AgCrTeF2 [P4/mmm], spins up-up-down by LDA (remark: doubtful) → E − E(FM start) 50.52 meV per Cr atom
C10H8I2N2Pt [C2/c], under 1 GPa by LDA → directional harmonic mean hole mass ⟨1/mh*⟩⁻¹ 2.707 mₑ
TaRuCu3Pt [Cm], Cm order with 42% unlike pairs by r2SCAN+SOC → DOS near EF (about ±0.4 eV) 0.670 states/eV per atom
krypton (Kr) [Fm-3m] by rVV10 (remark: doubtful) → directional harmonic mean hole mass ⟨1/mh*⟩⁻¹ 1.599 mₑ
Ir2Mo5Nb [P-4m2] by MS1 → DOS near EF (about ±0.2 eV) 1.080 states/eV per atom
FeCo [R-3m] by LDA (remark: doubtful: it includes the strain energy of another functional's geometry) → relative energy E_rel (reference: C2/m structure) 127.7 meV atom⁻¹
TiPt [P2_13], at the lattice parameters of PtAl by EAM (force field) → elastic constant C11 173.0 GPa, elastic constant C12 244.2 GPa, elastic constant C44 24.51 GPa
Zr2Nb2Se7Te [Pm] by HSE06+D3(BJ) → calculated band gap 0.00 eV
Al4SnRhSc [P4/mmm] by HSE06 → DOS near EF (about ±0.2 eV) 0.251 states/eV per atom, shear modulus (VRH average) 53.19 GPa, polycrystalline Young's modulus (Hill) 136.4 GPa, elastic constant C11 213.6 GPa, elastic constant C12 45.12 GPa, elastic constant C13 54.41 GPa
layered lithium chromite [R-3m], uniaxial strain ε = -1.6% along [0001] by HSE03 (remark: not the ground state) → calculated band gap 3.79 eV
TiTa5Al2 [P-4m2], on the lattice of TiMo5Al2 by AM05 → DOS near EF (about ±0.2 eV) 1.200 states/eV per atom
Al2B2NAs3 [Amm2] by PBEsol → DOS near EF (about ±0.2 eV) 0.186 states/eV per atom
Hf3Ti2Se9Te [P3m1], -4.5% uniaxial strain along [11-20], other dimensions held by OFR2 (remark: doubtful: the average over energy may be far from the value at the Fermi level itself, and can even change the other way) → DOS near EF (about ±0.4 eV) 0.235 states/eV per atom
Ag2Hg5V [I4/mmm] by PBEsol → DOS near EF (about ±0.2 eV) 0.491 states/eV per atom, electron spin polarization in an energy window around EF 14.54 %, shear modulus (VRH average) 20.15 GPa, polycrystalline Young's modulus (Hill) 56.22 GPa, elastic constant C11 105.6 GPa, elastic constant C12 79.93 GPa
Au5Zn3 [P4/mmm], at 20 GPa by HISS → calculated band gap 0.00 eV
MoNbS4 [P2/m] by LDA → formation energy per atom -1.02 eV atom⁻¹
RuBaGeO6 [P312] by vdW-DF-C09 (remark: doubtful: it includes the strain energy of another functional's geometry) → formation energy per atom -1.79 eV atom⁻¹
RuCa2LiO6 [I4/m], uniaxial strain ε = -0.8% along [110] by HSE06 (remark: doubtful: the cells may differ in a second way, such as a distortion that only some of them made, so their differences needn't come from the stated change) → V/N 11.1 Å³ per atom
1T-tantalum disulphide, uniaxial strain ε = +2% along [11-20] by r2SCAN+D3(BJ) → V/N 19.5 Å³ per atom; vs measured: unstrained TaS2 (Fmm2): volume = 35.06 Å³/atom (diffraction)
HfS2O6 [P-3m1] by LDA → V/N 14.0 Å³ per atom
Sn5Ge3O8 [P4mm], +1.5% (001) biaxial strain by rev-vdW-DF2 → ΔE vs. the undeformed cell 3.645 meV atom⁻¹, mean in-plane stress (negative in compression) 2.472 GPa
Mo3Co3Ru2 [Pmm2] by AM05 (remark: doubtful: it includes the strain energy of another functional's geometry) → formation energy per atom 0.19 eV atom⁻¹
Pb2Ge4SeTe5 [C2/m] by SevenNet-0 (machine-learned potential) → bulk modulus B0 38 GPa
ZrNiO3 [R-3] by GAM (remark: doubtful) → directional harmonic mean hole mass ⟨1/mh*⟩⁻¹ 6.960 mₑ
NbK2Cl2Br4 [C2/m], under 1 GPa by r2SCAN → calculated band gap 0.00 eV
InB3N2As2 [Pmm2] by TM (remark: doubtful: it includes the strain energy of another functional's geometry) → formation energy per atom 0.39 eV atom⁻¹
LuSe5 [Cmcm] by r2SCAN+D3(BJ) → DOS near EF (about ±0.4 eV) 0.463 states/eV per atom
AgGaBa2O4 [P4/mmm] by r2SCAN → shear modulus (VRH average) 36.57 GPa, polycrystalline Young's modulus (Hill) 97.50 GPa, elastic constant C11 157.7 GPa, elastic constant C12 76.05 GPa, elastic constant C13 65.15 GPa
NbHf4S8Te2 [P3m1], uniaxial strain ε = -1% along [11-20] by LDA → DOS near EF (about ±0.4 eV) 0.292 states/eV per atom
BiBa2I [P4/mmm] by PBEsol (remark: without LO-TO splitting) → top zone-centre optical mode 108 cm^-1
cadmium silicon diarsenide (CdSiAs2) [Pmn2_1] by r2SCAN (remark: doubtful: it includes the strain energy of another functional's geometry) → ΔE relative to the I-42d configuration 92.06 meV atom⁻¹
Hf3Sb4 [I4/mmm] by LAK → DOS near EF (about ±0.2 eV) 0.466 states/eV per atom